Computed values

PET-OMAD-S (machine-learned potential) run on rock-salt scandium monosulphide finished: Poisson's ratio (Voigt–Reuss–Hill average) = 0.266, speed of sound (longitudinal, polycrystalline) = 6.976 km/s, vt (polycrystal) = 3.941 km/s, Debye temperature derived from elastic moduli = 507.3 K
DFT (PBEsol) run on Ti4C3N [Pm-3m, cubic] finished: Poisson's ratio (Voigt–Reuss–Hill average) = 0.201, speed of sound (longitudinal, polycrystalline) = 10.38 km/s, vt (polycrystal) = 6.348 km/s, Debye temperature derived from elastic moduli = 977.6 K
DFT (PBEsol) run on MgZr3P [Pm-3m, cubic] finished: Poisson's ratio (Voigt–Reuss–Hill average) = 0.272, speed of sound (longitudinal, polycrystalline) = 6.041 km/s, vt (polycrystal) = 3.381 km/s, Debye temperature derived from elastic moduli = 393.4 K
DFT (PBEsol) run on Tl2CdZnF6 [Fm-3m] finished: Poisson's ratio (Voigt–Reuss–Hill average) = 0.366, speed of sound (longitudinal, polycrystalline) = 3.723 km/s, vt (polycrystal) = 1.713 km/s, Debye temperature derived from elastic moduli = 231.3 K
DFT (PBEsol) run on TlZnF3 [Pm-3m, cubic] finished: Poisson's ratio (Voigt–Reuss–Hill average) = 0.333, speed of sound (longitudinal, polycrystalline) = 4.029 km/s, vt (polycrystal) = 2.018 km/s, Debye temperature derived from elastic moduli = 280.0 K
DFT (PBEsol) run on Hf3GeO8 [P-43m, cubic] finished: Poisson's ratio (Voigt–Reuss–Hill average) = 0.323, speed of sound (longitudinal, polycrystalline) = 6.259 km/s, vt (polycrystal) = 3.200 km/s, Debye temperature derived from elastic moduli = 488.1 K
hybrid DFT (HSE06) run on Lu6Al2O [Fm-3m, cubic] finished: Poisson's ratio (Voigt–Reuss–Hill average) = 0.225, speed of sound (longitudinal, polycrystalline) = 3.792 km/s, vt (polycrystal) = 2.260 km/s, Debye temperature derived from elastic moduli = 263.1 K
DFT (PBEsol) run on Rb2NaAlH6 [Fm-3m, cubic] finished: Poisson's ratio (Voigt–Reuss–Hill average) = 0.183, speed of sound (longitudinal, polycrystalline) = 4.618 km/s, vt (polycrystal) = 2.877 km/s, Debye temperature derived from elastic moduli = 393.3 K
DFT (PBEsol) run on LiNbOsGe [F-43m, cubic] finished: Poisson's ratio (Voigt–Reuss–Hill average) = 0.306, speed of sound (longitudinal, polycrystalline) = 5.399 km/s, vt (polycrystal) = 2.852 km/s, Debye temperature derived from elastic moduli = 393.1 K
AM05 run on Y3InN [Pm-3m, cubic] finished: Poisson's ratio (Voigt–Reuss–Hill average) = 0.199, speed of sound (longitudinal, polycrystalline) = 5.505 km/s, vt (polycrystal) = 3.376 km/s, Debye temperature derived from elastic moduli = 397.3 K
DFT (r2SCAN) run on Zr3NbN4 [Pm-3m, cubic] finished: Poisson's ratio (Voigt–Reuss–Hill average) = 0.265, speed of sound (longitudinal, polycrystalline) = 8.027 km/s, vt (polycrystal) = 4.541 km/s, Debye temperature derived from elastic moduli = 661.8 K
DFT (PBEsol) run on WMoRuCo [Pmm2, orthorhombic] finished: Poisson's ratio (Voigt–Reuss–Hill average) = 0.334, speed of sound (longitudinal, polycrystalline) = 5.803 km/s, vt (polycrystal) = 2.897 km/s, Debye temperature derived from elastic moduli = 405.2 K
DFT (PBEsol) run on La2CuZn [Pmm2] finished: Poisson's ratio (Voigt–Reuss–Hill average) = 0.291, speed of sound (longitudinal, polycrystalline) = 3.302 km/s, vt (polycrystal) = 1.794 km/s, Debye temperature derived from elastic moduli = 209.3 K
DFT (PBEsol) run on LuAu5 [F-43m, cubic] finished: Poisson's ratio (Voigt–Reuss–Hill average) = 0.382, speed of sound (longitudinal, polycrystalline) = 3.404 km/s, vt (polycrystal) = 1.487 km/s, Debye temperature derived from elastic moduli = 188.4 K
GAM run on Ti3MgC [Pm-3m, cubic] finished: Poisson's ratio (Voigt–Reuss–Hill average) = 0.195, speed of sound (longitudinal, polycrystalline) = 8.223 km/s, vt (polycrystal) = 5.060 km/s, Debye temperature derived from elastic moduli = 669.9 K
DFT (PBEsol) run on PtCu2Al [Pmm2, orthorhombic] finished: Poisson's ratio (Voigt–Reuss–Hill average) = 0.341, speed of sound (longitudinal, polycrystalline) = 4.848 km/s, vt (polycrystal) = 2.384 km/s, Debye temperature derived from elastic moduli = 339.6 K
DFT (PBEsol) run on Y2PdGe [Amm2, orthorhombic] finished: Poisson's ratio (Voigt–Reuss–Hill average) = 0.311, speed of sound (longitudinal, polycrystalline) = 4.547 km/s, vt (polycrystal) = 2.382 km/s, Debye temperature derived from elastic moduli = 282.6 K
rVV10 run on Cr2Se3S [Cm] (remark: doubtful) finished: Poisson's ratio (Voigt–Reuss–Hill average) = 0.271
DFT (PBEsol) run on Mg3HgTe4 [P-43m, cubic] finished: Poisson's ratio (Voigt–Reuss–Hill average) = 0.356, speed of sound (longitudinal, polycrystalline) = 3.329 km/s, vt (polycrystal) = 1.576 km/s, Debye temperature derived from elastic moduli = 163.5 K
hybrid DFT (HSE06) run on La3ScO [Pm-3m] finished: Poisson's ratio (Voigt–Reuss–Hill average) = 0.269, speed of sound (longitudinal, polycrystalline) = 4.111 km/s, vt (polycrystal) = 2.312 km/s, Debye temperature derived from elastic moduli = 255.3 K
HISS+SOC run on Ba2AlSbO6 [Fm-3m, cubic] finished: Poisson's ratio (Voigt–Reuss–Hill average) = 0.250, speed of sound (longitudinal, polycrystalline) = 6.830 km/s, vt (polycrystal) = 3.942 km/s, Debye temperature derived from elastic moduli = 563.1 K
DFT (PBEsol) run on LaYGaSi [Amm2, orthorhombic] finished: Poisson's ratio (Voigt–Reuss–Hill average) = 0.239, speed of sound (longitudinal, polycrystalline) = 4.828 km/s, vt (polycrystal) = 2.828 km/s, Debye temperature derived from elastic moduli = 323.5 K
DFT (PBEsol) run on Mo2Al [Fmmm] finished: Poisson's ratio (Voigt–Reuss–Hill average) = 0.310, speed of sound (longitudinal, polycrystalline) = 6.436 km/s, vt (polycrystal) = 3.380 km/s, Debye temperature derived from elastic moduli = 454.9 K
DFT (PBEsol) run on antiperovskite La3AlC finished: Poisson's ratio (Voigt–Reuss–Hill average) = 0.255, speed of sound (longitudinal, polycrystalline) = 4.356 km/s, vt (polycrystal) = 2.499 km/s, Debye temperature derived from elastic moduli = 275.4 K
DFT (PBEsol) run on SrCaCu2 [Amm2, orthorhombic] finished: Poisson's ratio (Voigt–Reuss–Hill average) = 0.279, speed of sound (longitudinal, polycrystalline) = 3.708 km/s, vt (polycrystal) = 2.052 km/s, Debye temperature derived from elastic moduli = 233.1 K
DFT (LDA) run on KVBr6 [F-43m, cubic] finished: Poisson's ratio (Voigt–Reuss–Hill average) = 0.420, speed of sound (longitudinal, polycrystalline) = 2.466 km/s, vt (polycrystal) = 0.914 km/s, Debye temperature derived from elastic moduli = 99.75 K
DFT (r2SCAN) run on W2Co3Cu [R-3m, rhombohedral] (remark: doubtful) finished: Poisson's ratio (Voigt–Reuss–Hill average) = 0.319, speed of sound (longitudinal, polycrystalline) = 5.385 km/s, vt (polycrystal) = 2.779 km/s, Debye temperature derived from elastic moduli = 400.0 K
DFT (PBEsol) run on NbWPt2 [Pmmm, orthorhombic] finished: Poisson's ratio (Voigt–Reuss–Hill average) = 0.286, speed of sound (longitudinal, polycrystalline) = 5.187 km/s, vt (polycrystal) = 2.842 km/s, Debye temperature derived from elastic moduli = 378.8 K
DFT (r2SCAN) run on IrBiTe [P2_13, cubic] finished: Poisson's ratio (Voigt–Reuss–Hill average) = 0.243, speed of sound (longitudinal, polycrystalline) = 4.213 km/s, vt (polycrystal) = 2.456 km/s, Debye temperature derived from elastic moduli = 282.6 K
DFT (PBEsol) run on Nb3Ir [Pm-3n, cubic] finished: Poisson's ratio (Voigt–Reuss–Hill average) = 0.303, speed of sound (longitudinal, polycrystalline) = 5.741 km/s, vt (polycrystal) = 3.051 km/s, Debye temperature derived from elastic moduli = 397.4 K [experiment: Debye temperature 409 K (polycrystal, calorimetric, low-temperature specific heat)]
DFT (PBEsol) run on InGa2Zn [Pmmm, orthorhombic] finished: Poisson's ratio (Voigt–Reuss–Hill average) = 0.404, speed of sound (longitudinal, polycrystalline) = 3.228 km/s, vt (polycrystal) = 1.296 km/s, Debye temperature derived from elastic moduli = 163.7 K
DFT (LDA) run on CaIn3 [Pm-3m, cubic] finished: Poisson's ratio (Voigt–Reuss–Hill average) = 0.255, speed of sound (longitudinal, polycrystalline) = 3.492 km/s, vt (polycrystal) = 2.004 km/s, Debye temperature derived from elastic moduli = 229.7 K